With DFT-PBEsol, we obtain for Cd6Se5Te (space group P-3m1) a formation energy of -0.43 eV per atom.

Calculations on iron cobalt germanide (FeCo2Ge) (space group P4/mmm, No. 123) ((001) in-plane biaxial strain of +1.6%, no out-of-plane cell relaxation) with PBEsol+DMFT yield a largest lasting moment of a d shell in the paramagnet of 2.507 μB and a largest instantaneous moment of a d shell of 2.716 μB.

Calculations on CaTiAs2O8 (space group P-3, No. 147) with DD-RSH-CAM yield a calculated smallest direct gap of 5.435 eV and a median energy of the optical transitions of 11.18 eV.

Calculations on C2ClNO (space group P-1) (at 1.5 GPa) with PBEsol+D3(BJ) (remark: doubtful) yield a hole mass (harmonic mean over directions) of 3.332 m_e.

With MACE-MPA-0 (machine-learned potential), we obtain for Rh5Co intermetallic (space group P4/mmm, No. 123) (uniaxially strained by -3% along [001]) an energy relative to the unstrained cell of 10.04 meV/atom and a uniaxial stress, positive in tension of -7.566 GPa.

Calculations on lead titanium oxide (Pb2TiO4) (space group I4/mmm, No. 139) (at a pressure of 12 GPa) with DFT (r2SCAN) yield a volume of 13.1 Å³ per atom.

With HSEsol, we obtain for Au4CuIn4 intermetallic (space group I-42m, No. 121) a density of states within about 0.2 eV of the Fermi level of 0.269 states/eV per atom.

Calculations on TiNi4Al3 intermetallic (space group I4/mmm, No. 139) with MACE-MPA-0 (machine-learned potential) yield a lowest optical phonon at the zone centre (negative if imaginary) of 119.1 cm⁻¹.

Calculations on copper tin antimonide (Cu3Sn2Sb) (space group P4/mmm, No. 123) with DFT-PBEsol yield a reflectance at 589 nm of 79.05 %, an extinction coefficient at 589 nm of 5.238, a refractive index at 193 nm of 0.626 and an extinction coefficient at 193 nm of 2.255.

With EV93, we obtain for americium iodide (AmI2) (space group P21/c, No. 14) a largest spin moment on one atom of 6.903 μB.

With r2SCAN+D3(BJ), we obtain for hafnium tantalum selenide (Hf3TaSe8) (space group R-3m, No. 166) a density of 7.538 g/cm³, a mean distance to the nearest neighbour of 2.625 Å, a lattice constant a of 7.348 Å, a lattice constant c of 19.05 Å and a mean distance from the Ta site to its 6 nearest neighbours of 2.607 Å.

Calculations on CrNi6Sn intermetallic (space group P4/mmm, No. 123) with DFT-PBEsol yield a formation energy of -0.11 eV per atom.

With PBEsol+DMFT, we obtain for Mn2CoPb3 intermetallic (space group Cmmm, No. 65) (in the Mn2CoSn3 lattice) a largest lasting moment of a d shell in the paramagnet of 2.525 μB and a largest instantaneous moment of a d shell of 2.935 μB.

With DFT-PBEsol, we obtain for Au2Ag6P (space group Immm) (remark: without LO-TO splitting) a highest zone-center phonon of 167 cm⁻¹.

With PET-OMat-S (machine-learned potential), we obtain for NbFeGa5 intermetallic (space group P4/mmm, No. 123) a shear modulus (Hill average) of 55.27 GPa, a Young's modulus (Hill average) of 142.3 GPa, an elastic constant C11 of 179.1 GPa, an elastic constant C12 of 65.79 GPa, an elastic constant C13 of 80.79 GPa and an elastic constant C33 of 191.8 GPa.

Calculations on TaCoNiGa intermetallic (space group P4/nmm, No. 129) with hybrid DFT (HSE06) yield a density of states within about 0.4 eV of the Fermi level of 0.287 states/eV per atom, a spin polarisation near the Fermi level of -25.68 % and a largest spin moment on one atom of 1.607 μB.

When Pb2Bi2S5 (cosalite, Pnma) is measured, the density is 7.12 g/cm³ (calculated from unit cell, X-ray). With r2SCAN+rVV10, we obtain for Pb2Bi2S5 (space group P-3m1) a lattice constant a of 4.190 Å, a lattice constant c of 30.24 Å, a density of 7.172 g/cm³ and a mean distance to the nearest neighbour of 2.811 Å.

With DFT (LDA), we obtain for niobium molybdenum silicide (Nb3MoSi2) (space group Fmm2, No. 42) a density of states within about 0.2 eV of the Fermi level of 0.869 states/eV per atom.

With MACE-MPA-0 (machine-learned potential), we obtain for FeSi-type RuSi (space group P213, No. 198) (ε_biax = +1.5% in the (111) plane) a volume of 13.5 Å³ per atom.

Calculations on Li2SrGeSe4 (space group I-42m) (at 0.5 GPa) with SCAN yield a volume of 23.9 Å³ per atom.

With DFT (r2SCAN), we obtain for C4Si (space group R3m, No. 160) (uniaxially strained by -1.2% along [0001]) a hole mass (harmonic mean over directions) of 0.516 m_e, an energy relative to the unstrained cell of 3.036 meV/atom and a uniaxial stress, positive in tension of -10.56 GPa.

Calculations on strontium cobalt palladium oxide (SrCoPdO6) (space group P312, No. 149) with PET-OMat-S (machine-learned potential) (remark: without LO-TO splitting) yield a highest zone-center phonon of 597 cm⁻¹.

With r2SCAN+rVV10, we obtain for ZrWSe2Te2 (space group P-3m1, No. 164) a density of 7.580 g/cm³, a mean distance to the nearest neighbour of 2.726 Å, a lattice constant a of 3.653 Å, a lattice constant c of 13.05 Å and a mean distance from the W site to its 6 nearest neighbours of 2.591 Å.

With revTPSS, we obtain for Hf4TiBN4 (space group I4/m, No. 87) a volume of 11.5 Å³ per atom.

With r2SCAN+D4, we obtain for rhombohedral BiAlO3 (space group R3c, No. 161) ((11-20) in-plane biaxial strain of +1%, no out-of-plane cell relaxation) a calculated band gap of 3.49 eV.

With SCAN, we obtain for CuCr2S4 (space group Fd-3m) (started as I41/amd) (remark: doubtful: it includes the strain energy of another functional's geometry) a formation energy of -0.95 eV per atom.

When UReB3 (P63/mmc) is measured, a = 5.083, c = 5.095 Å (diffraction). Calculations on uranium rhenium boride (UReB3) (space group P63/mmc, No. 194) with DFT (r2SCAN) yield a lattice constant a of 5.061 Å, a lattice constant c of 5.097 Å, a density of 13.41 g/cm³, a mean distance to the nearest neighbour of 2.011 Å, a shortest distance from U to its first shell of neighbours of 2.573 Å and a longest distance from U to its first shell of neighbours of 2.736 Å.

Calculations on C6H2Br4 (space group P21/c, No. 14) with PET-MAD-S 1.6+D3(BJ) (machine-learned potential) yield a volume of 17.5 Å³ per atom.

With r2SCAN+D3(BJ), we obtain for W2TaS2Se2Te2 (space group P3m1, No. 156) a density of 8.658 g/cm³, a mean distance to the nearest neighbour of 2.586 Å, a lattice constant a of 3.308 Å, a lattice constant c of 20.76 Å and a mean distance from the Ta site to its 6 nearest neighbours of 2.788 Å.

Calculations on RhSn4 intermetallic (space group P3121, No. 152) with PET-OMAD-S (machine-learned potential) yield a volume of 22.7 Å³ per atom.

With DFT-PBEsol, we obtain for CoPd4In3 intermetallic (space group P2/m, No. 10) (ε_biax = +0.8% in the (001) plane) a density of states within about 0.4 eV of the Fermi level of 0.630 states/eV per atom, a largest spin moment on one atom of 1.210 μB, an energy relative to the unstrained cell of 0.820 meV/atom and a mean in-plane stress, positive in tension of 1.039 GPa.

Calculations on sodium barium lanthanum bromide (NaBaLaBr6) (space group P3, No. 143) (ε_biax = +0.5% in the (0001) plane) with M08-HX yield a calculated smallest direct gap of 7.167 eV.